Computed values

When TaVN2 (Amm2) (-0.8% biaxial strain in the (001) plane) is calculated with DFT-r2SCAN, the a is 2.841 angstrom, the lattice parameter b is 5.488 angstrom, the lattice parameter c is 9.920 angstrom, the calculated density is 11.16 g/cm3, the average nearest-neighbor distance is 2.106 angstrom and the smallest first-neighbour distance of nitrogen is 2.091 angstrom.
When Ag1 H2 Li1 O2 (Pma2) is calculated with DFT-PBEsol, the average volume per atom is 9.2 Å³/atom.
When Cd1 Ge1 O4 Sn2 (Cm) is calculated with rev-vdW-DF2, the calculated density is 6.339 g/cm3, the average nearest-neighbor distance is 2.105 angstrom, the a is 4.907 angstrom, the lattice parameter b is 4.651 angstrom, the lattice parameter c is 11.31 angstrom and the conventional-cell β is 99.23 deg.
We ran DFT-PBEsol on Al2 C4 Nb3 Ti3 (P3m1) ([11-20] axis strained uniaxially by +2%) and found that its density of states within about 0.4 eV of the Fermi energy is 0.325 states/eV per atom, its energy difference ΔE with respect to the unstrained lattice is 4.505 meV atom⁻¹ and its σ (uniaxial, tension positive) is 5.915 GPa.
When B1 C2 N1 (Pmm2) (under biaxial strain of -2.25% in the (100) plane) is calculated with HSE06@PBE, the calculated min. direct gap is 3.160 eV.
Measurements on unstrained LiNbO3 (R3c) find a smallest direct gap of 4.3 eV (single crystal, 298 K, direct transition). When LiNbO₃ (lithium niobate) (C2/m) (under biaxial strain of +1% in the (001) plane) is calculated with HSE06@PBE, the calculated min. direct gap is 5.698 eV.
We ran MACE-MPA-0 (machine-learned potential) on a sheet of Nb2S3Se (+1.2% biaxial strain in its plane) and found that its energy difference ΔE with respect to the unstrained lattice is 2.728 meV atom⁻¹ and its mean normal membrane stress (tension positive) is 1.112 N/m.
When NaCl-type strontium telluride ([111] axis strained uniaxially by -1%) is calculated with DFT-PBE, the energy difference ΔE with respect to the unstrained lattice is 0.475 meV atom⁻¹ and the σ (uniaxial, tension positive) is -0.378 GPa.
When Hf1 O6 Pb1 Sr2 (Fm-3m) is calculated with DFT-r2SCAN, the a is 8.331 angstrom, the calculated density is 7.547 g/cm3, the average nearest-neighbor distance is 2.230 angstrom, the smallest first-neighbour distance of oxygen is 2.040 angstrom and the longest O bond length in the first coordination shell is 2.125 angstrom.
When ordered W₀.₇₅Mo₀.₂₅Si₂ (C2/m) ([100] axis strained uniaxially by -0.75%) is calculated with PET-MAD-S 1.6 (machine-learned potential), the average volume per atom is 13.3 Å³/atom.
When Al1 Ga1 O3 (R3m) (under biaxial strain of -2% in the (0001) plane) is calculated with DFT-PBEsol, the hole effective mass (harmonic mean over directions) is 0.827 m_0, the energy difference ΔE with respect to the unstrained lattice is 13.70 meV atom⁻¹ and the avg. in-plane stress (+ = tension) is -11.35 GPa.
When Hg1 S3 Te3 Zn5 (P3m1) is calculated with DFT (LDA), the E_f is -0.41 eV per atom.
We ran MACE-MPA-0 (machine-learned potential) on Ag1 Br3 Cu2 (Cmcm) (remark: without LO-TO splitting) and found that its top zone-centre optical mode is 207 cm^-1.
When Ge (Fd-3m) is measured, the volume is 22.64 Å³/atom (298 K, diffraction). When α-germanium is calculated with GFN1-xTB (tight binding), the average volume per atom is 24.4 Å³/atom.
When cesium silver antimony chloride double perovskite (Fm-3m) is calculated with DFT-r2SCAN, the CBM effective mass is 0.36 m_0.
When Ni2 Pd3 Pt1 Si3 (Amm2) ([100] axis strained uniaxially by +2%) is calculated with PET-OMat-S (machine-learned potential), the average volume per atom is 13.5 Å³/atom.
Experimentally, WS2 (P63/mmc) has a Young's modulus of 302.4 GPa (monolayer). We ran rev-vdW-DF2 on 2H-tungsten disulfide and found that its arithmetic mean of the Voigt and Reuss shear moduli is 43.56 GPa, its polycrystalline Young's modulus (Hill) is 105.1 GPa, its second-order elastic constant C11 is 243.9 GPa, its second-order elastic constant C12 is 53.67 GPa and its second-order elastic constant C13 is 10.76 GPa.
We ran PBE+D3(BJ) on Ga1 In1 S1 Se1 (P3m1) and found that its average volume per atom is 25.3 Å³/atom.
When Ge3 N2 P2 (Pm) is calculated with DFT-PBE, the calculated electronic band gap is 0.00 eV.
In the lab, Ga0.8In0.2As (alloy, F-43m) shows a band gap of 1.13 eV (film, 300 K, direct, epitaxial single crystal on (100) GaAs, n = 1e17 to 1e18 cm-3, electroreflectance). When InGa4As5 (I-4m2) (-3% biaxial strain in the (110) plane, other dimensions held) is calculated with DFT-PBEsol, the calculated electronic band gap is 0.49 eV.
When Al1 In3 N6 Y2 (Cm) is calculated with PET-OMAD-S (machine-learned potential) (remark: without LO-TO splitting), the top zone-centre optical mode is 635 cm^-1.
When P4 Te3 (R-3m) is calculated with DFT-r2SCAN (remark: doubtful), the density of states within about 0.2 eV of the Fermi energy is 0.142 states/eV per atom.
We ran PET-OMat-S (machine-learned potential) on C3 Ta2 Zr1 (P-3m1) (under biaxial strain of +3.6% in the (0001) plane) and found that its average volume per atom is 12.3 Å³/atom.
We ran GW (G0W0 from PBE) on cubic perovskite potassium magnesium fluoride (Pm-3m) (under biaxial strain of +1.2% in the (001) plane) and found that its calculated electronic band gap is 10.96 eV.
When Ge3 Pd3 Pt1 Si1 (Pm) is calculated with DFT (LDA), the density of states within about 0.2 eV of the Fermi energy is 0.243 states/eV per atom.
When ordered Sn₀.₇₅Si₀.₂₅O₂ (R-3) is calculated with mBJ, the hole effective mass (harmonic mean over directions) is 2.447 m_0.
When ordered ZnSe₀.₅S₀.₅ (P3m1) is calculated with Stillinger-Weber (force field), the average volume per atom is 21.3 Å³/atom.
When Fe1 Mn2 Nb1 O6 (R3) is calculated with PBE+U, the total magnetic moment per atom is 0.50 Bohr magnetons per atom.
When KLaHf2S6 (P4/mmm) is calculated with MACE-MPA-0 (machine-learned potential) (remark: doubtful: the cell is unstable against strain in DFT), the compression modulus is 66 GPa.
We ran PET-MAD-S 1.6 (machine-learned potential) on ordered AlP₀.₃₇₅As₀.₆₂₅ (Cm) (Cm ordered phase, 54% dissimilar pairs) and found that its average volume per atom is 22.0 Å³/atom.
When C1 Hf1 N1 Ta1 (Pmm2) is calculated with DFT-HSE06, the calculated electronic band gap is 0.00 eV.
When Ge2 N4 Si1 (P2₁/m) (under biaxial strain of +0.5% in the (001) plane) is calculated with GLLB-SC, the calculated electronic band gap is 4.61 eV.